formula	space group	system	experiment	theory	result
trigonal Mo(N$_3$)$_2$	P-3m1	-	-	PBEsol	atomic volume 12 Å³/atom
monoclinic CoNiIr$_3$In$_2$	Cm	-	-	r2SCAN	maximum atomic magnetic moment μ$_{max}$ 1.94 Bohr magnetons; saturation magnetic polarisation J$_s$ 0.33 T; absolute value of the spin polarization at E$_F$ 29 %; energy advantage of parallel spin alignment over the best alternative arrangement 29 meV per magnetic atom
BaI2	P42/mnm	-	-	r2SCAN	net spin moment 0.0 μB per atom
MgZn7Se8	F-43m	-	-	r2SCAN	enthalpy of formation -0.9 eV/atom
kagome-staircase manganese orthovanadate	-	-	volume 11.99 Å³/atom (diffraction)	r2SCAN+U	atomic volume 12 Å³/atom
monoclinic CrXeF$_6$	P2$_1$/c	-	-	r2SCAN+U+rVV10	bulk modulus B$_0$ 17 GPa
MgAlSb	P3m1	-	-	r2SCAN+rVV10	enthalpy of formation -0.3 eV/atom
trigonal Co$_3$Au	P-3	-	-	r2SCAN	enthalpy of formation 0.0 eV/atom
orthorhombic Mn$_4$FeGe	Cmmm	-	-	r2SCAN	density ρ 7.22 g/cm³; energy above the convex hull of competing phases 26 meV/atom; cohesion energy 3.66 eV/atom; electronic DOS g(E$_F$) 0.57 per eV per atom
Au2Hf2O5	C2	-	-	r2SCAN	theoretical E$_g$ (direct) 0.43 eV
cubic BaPd$_6$TiS$_8$	Pm-3	-	-	r2SCAN	atomic volume 19 Å³/atom
tetragonal Pb$_2$TiO$_4$	P4$_2$/mbc	-	-	r2SCAN+rVV10	density ρ 7.83 g/cm³; energy above the convex hull of competing phases 31 meV/atom; cohesion energy 5.41 eV/atom
Cr3Mo2O12	Cm	start: r²SCAN+U	-	spin-polarised G0W0@r2SCAN+U	energy of the lowest unoccupied d state above the CBM (G0W0 from r2SCAN+U) 0.00 eV
cubic Ta$_2$ReMn	Fm-3m	-	-	r2SCAN	density ρ 16.38 g/cm³; energy above the convex hull of competing phases 29 meV/atom; cohesion energy 6.96 eV/atom; electronic DOS g(E$_F$) 0.22 per eV per atom
Li3Sr2CaBi3	P63/mcm	-	-	r2SCAN+rVV10	density ρ 5.68 g/cm³; energy above the convex hull of competing phases 25 meV/atom; cohesion energy 3.04 eV/atom
orthorhombic YNiSn	Pnma	-	volume 20.30 Å³/atom (diffraction)	r2SCAN	atomic volume 20 Å³/atom
LaFeF6	C2/m	-	-	r2SCAN+U	theoretical band-gap energy 4.0 eV
monoclinic K$_4$GeO$_3$(NH$_2$)$_2$	P2$_1$/c	-	-	r2SCAN	net spin moment 0.0 μB per atom
Sr2MgMn2P2O2	P-3m1	-	-	r2SCANh	E$_g$ (r2SCANh) 2.02 eV; E$_g$,dir − E$_g$ (r2SCANh) 0.00 eV
K2GeSi3O9	P63/m	-	-	r2SCAN	enthalpy of formation -2.7 eV/atom
MgNiH4	I4/mcm	-	-	r2SCAN	enthalpy of formation 0.0 eV/atom
hexagonal Mn$_4$Co$_3$Ge	P-6m2	-	-	r2SCAN	enthalpy of formation 0.0 eV/atom
orthorhombic ordered FeSn$_{0.5}$Ge$_{0.5}$	P2$_1$2$_1$2	-	-	r2SCAN	atomic volume 19 Å³/atom
rhombohedral ScSnO$_2$(0001) surface	R-3m	-	-	r2SCAN	surface energy 0.4 J/m^2
tetragonal Sr$_5$Sn$_2$Ge	I4/m	-	-	r2SCAN	maximum atomic magnetic moment μ$_{max}$ 0.20 Bohr magnetons; saturation magnetic polarisation J$_s$ 0.04 T; absolute value of the spin polarization at E$_F$ 75 %; energy advantage of parallel spin alignment over the best alternative arrangement 16 meV per magnetic atom
monoclinic NbMn$_3$Os	P2$_1$	-	-	r2SCAN	shear modulus of elasticity 46 GPa; E 124 GPa
cubic perovskite SrFeO3	Pm-3m	double counting: following, bands: r2scan, kelvin: 600	SrFeO3 (Pm-3m): band gap 0.0 eV (film, ellipsometry)	r2SCAN+DMFT at 600 K, paramagnetic	energy gap from paramagnetic DMFT 0.0 eV; long-time local moment from DMFT 2.70 Bohr magnetons; instantaneous local moment from dynamical mean-field theory 2.98 Bohr magnetons
monoclinic ScAlZrSe$_5$	P2$_1$/m	-	-	r2SCAN+rVV10	theoretical E$_g$ (direct) 1.39 eV
rhombohedral Sb$_2$TeSe$_2$	R3m	-	-	r2SCAN+rVV10	density ρ 6.05 g/cm³; energy above the convex hull of competing phases 9 meV/atom; cohesion energy 2.93 eV/atom
tetragonal Hf$_2$B	I4/mcm	-	-	r2SCAN	atomic volume 16 Å³/atom
Li5Mn3Fe2N5	Pmn21	-	-	LDA	shear modulus of elasticity 83 GPa; E 205 GPa
Th5Co2Pd13	C2/m	(100) surface, no spin	-	r2SCAN	surface energy 1.5 J/m^2